First-principles data

SrIn6Sn (space group Cmmm, no. 65) by DFT (r2SCAN) -> volume 27.6 Å³ per atom
Rb2Y2PaS6 (space group C2/m, no. 12) by r2SCAN+rVV10 -> volume 29.6 Å³ per atom
Ta4GeC2P (space group P-6m2, no. 187) by DFT (r2SCAN) -> volume 13.8 Å³ per atom
ZrTi2Ge (space group Cmcm, no. 63) by DFT (r2SCAN) -> volume 18.1 Å³ per atom
Sr2CuAl2 (space group Immm, no. 71) by DFT (r2SCAN) -> volume 26.2 Å³ per atom
Ba2PdUS6 (space group C2/m, no. 12) by r2SCAN+rVV10 -> volume 24.7 Å³ per atom
YMg2Al9 (space group R-3m, no. 166) by DFT (r2SCAN) -> volume 18.6 Å³ per atom
SrLaPd2In4 (space group Amm2, no. 38) by DFT (r2SCAN) -> volume 24.2 Å³ per atom
Cs3LiCe2Se6 (space group C2/m, no. 12) by r2SCAN+rVV10 -> volume 32.6 Å³ per atom
LaNiPd (space group P-6m2, no. 187) by DFT (r2SCAN) -> volume 21.0 Å³ per atom
Rb2ScV3F12 (space group R-3m, no. 166) by r2SCAN+U -> volume 16.3 Å³ per atom
La2Pd5Zn12 (space group R-3m, no. 166) by DFT (r2SCAN) -> volume 16.7 Å³ per atom
Zn2GeBr6 (space group C2/c, no. 15) by r2SCAN+rVV10 -> volume 29.4 Å³ per atom
K3Zn2O4 (space group C2/c) by DFT (r2SCAN) -> volume 16.1 Å³ per atom
Mn3Ir4Ga (space group Pmmm, no. 47) by DFT (r2SCAN) -> volume 13.9 Å³ per atom
RbZnSnCl5 (space group C2/c) by r2SCAN+rVV10 -> volume 30.4 Å³ per atom
AlSe (space group P-6m2, no. 187) by r2SCAN+rVV10 -> volume 25.0 Å³ per atom
TiTa3B4 (space group Pmm2, no. 25) by DFT (r2SCAN) -> volume 11.0 Å³ per atom
Y4Ta2Si3C3 (space group C2/c, no. 15) by DFT (r2SCAN) -> volume 17.5 Å³ per atom
Sc6GeSi2S3 (space group C2/m, no. 12) by DFT (r2SCAN) -> volume 19.3 Å³ per atom
Ti3VMo (space group P2_1/m, no. 11) by DFT (r2SCAN) -> volume 16.2 Å³ per atom
LiRaFeF6 (space group P312) by r2SCAN+U -> volume 15.4 Å³ per atom
Eu(OH)2I (space group P21/m) by r2SCAN+rVV10 -> volume 14.8 Å³ per atom
Sr5Ga2Sn5 (space group C2/m, no. 12) by DFT (r2SCAN) -> volume 32.3 Å³ per atom
C22H20N2O3 (space group P1, no. 1) by r2SCAN+rVV10 -> volume 9.3 Å³ per atom [experiment: volume = 9.76 Å³/atom (150 K, diffraction)]
Mg2Zn (space group I4/mcm, no. 140) by DFT (r2SCAN) -> volume 19.4 Å³ per atom
Mg2Pd4Zn3 (space group C2/m, no. 12) by DFT (r2SCAN) -> volume 14.7 Å³ per atom
Pd2PtAg9 (space group P4/mmm) by DFT (r2SCAN) -> volume 16.6 Å³ per atom
Hf4MnRu3 (space group Pmmm) by DFT (r2SCAN) -> volume 16.5 Å³ per atom
UAuSb2 (space group P4/nmm) by DFT (r2SCAN) -> volume 24.7 Å³ per atom
Cs3HClF (space group P2_1/m, no. 11) by r2SCAN+rVV10 -> volume 32.9 Å³ per atom
YCu2Zn2 (space group I4/mmm, no. 139) by DFT (r2SCAN) -> volume 16.6 Å³ per atom